First-principles data

Compound & Symmetry & System & Functional & Remark & Result & experiment \\
\hline
Ga2Al2NP3 & P3m1 & +1.5% uniaxial strain along [0001] & B3PW91 & - & calculated smallest direct gap 1.219 eV & - \\
SBr$_3$ & Cm, #8 & - & PBEsol+D3 & - & hole mass (harmonic mean over directions) 3.380 m_e & - \\
TiPd & P4/mmm, #123 & - & r2SCAN meta-GGA & doubtful: the cell's symmetry or starting geometry may have kept it from a lower structure & lattice constant a 3.346 Å; lattice constant c 2.797 Å & - \\
BaSrRu2O6 & Imm2 & - & MACE-MPA-0 (machine-learned potential) & - & volume 13.0 Å³ per atom & - \\
CuAuAl$_2$Se$_4$ & I-4, #82 & 2 GPa & HSE06 hybrid DFT & - & calculated band gap 1.89 eV & - \\
SiI3F & Pnma & at 4.5 GPa & r²SCAN+SOC & doubtful & mean electron effective mass 0.74 electron masses & - \\
MoPd7 & I4/mmm & -2.25% biaxial strain in the (100) plane, other dimensions held & r²SCAN+SOC & - & calculated band gap 0.00 eV & - \\
WAl8 & I4/mmm & - & DFT (PBEsol) & - & density 4.694 g/cm³; mean distance to the nearest neighbour 2.728 Å; lattice constant a 8.710 Å; lattice constant c 3.727 Å; mean distance from the W site to its 12 nearest neighbours 2.759 Å & - \\
AuIn$_2$ & Pnma, #62 & (100) biaxial strain, ε = +0.8% & DFT (PBEsol) & - & volume 21.9 Å³ per atom & unstrained AuIn2 (Fm-3m): volume 22.91 Å³/atom (diffraction) \\
Ru2Ni & Pnma & - & r2SCAN meta-GGA & - & density of states within about 0.4 eV of the Fermi level 1.141 states/eV per atom & - \\
Cd$_2$Ga$_2$Sn$_3$ & P-1, #2 & - & HSE06 hybrid DFT & - & calculated band gap 0.00 eV & - \\
LaCoSn$_6$ & P4/mmm, #123 & 0.5 GPa & HSE06 hybrid DFT & - & density of states within about 0.2 eV of the Fermi level 0.558 states/eV per atom & - \\
Zr2HfTaC2N2 & C2/m & on the lattice of Ti2HfTaC2N2 & r2SCAN meta-GGA & - & mean distance to the nearest neighbour 2.180 Å; mean distance from the Zr site to its 6 nearest neighbours 2.224 Å & - \\
CO2 & P42/mnm & at 4 GPa & HSE06 hybrid DFT & - & calculated band gap 8.54 eV & - \\
HfTiGe$_2$O$_8$ & I-4, #82 & - & DD-PBE0 & - & onset of strong absorption (10 per μm) 4.412 eV; reflectance at 589 nm 13.64 %; refractive index at 589 nm 2.171; extinction coefficient at 589 nm 0.000; refractive index at 193 nm 2.594; extinction coefficient at 193 nm 0.814 & - \\
Cd$_4$SnSiO$_8$ & P2/m, #10 & - & r2SCAN meta-GGA & - & calculated band gap 1.20 eV & - \\
TlCrF$_6$ & R-3, #148 & (0001) biaxial strain, ε = +1.5% & DFT (PBEsol) & - & lattice constant a 5.191 Å; lattice constant c 14.05 Å; density 5.625 g/cm³; mean distance to the nearest neighbour 1.933 Å; shortest distance from F to its first shell of neighbours 1.895 Å; longest distance from F to its first shell of neighbours 1.895 Å & - \\
CHN$_5$O$_3$ & Cc, #9 & -1.6% [001] uniaxial strain & r²SCAN+D3(BJ) & - & energy relative to the unstrained cell 0.149 meV/atom; uniaxial stress, positive in tension -0.274 GPa & - \\
Se$_2$S & P2$_1$, #4 & (001) biaxial strain, ε = -3.6% & MN15-L & - & hole mass (harmonic mean over directions) 1.095 m_e & - \\
BaTiO$_3$ & P2$_1$/m, #11 & - & DFT (PBEsol) & - & volume 18.8 Å³ per atom & BaTiO3 (R3m): volume 12.83 Å³/atom (diffraction) \\
pyrochlore-type In$_2$Si$_2$O$_7$ & - & (001) biaxial strain, ε = +2% & HSE06+BSE & - & refractive index at 589 nm with excitons 1.975 & - \\
Hf$_3$Zr$_3$GaBi$_2$ & P-62m, #189 & - & MACE-MPA-0 (machine-learned potential) & - & volume 22.3 Å³ per atom & - \\
MgV$_5$O$_{12}$ & C2, #5 & -1% [100] uniaxial strain & r2SCAN meta-GGA & - & net magnetic moment 0.17 μB per atom & - \\
Cd₅SSeTe₃ & R3m & (0001)-plane biaxial strain: +3% & Stillinger-Weber (force field) & - & energy relative to the unstrained cell 15.63 meV/atom; mean in-plane stress, positive in tension 2.636 GPa & - \\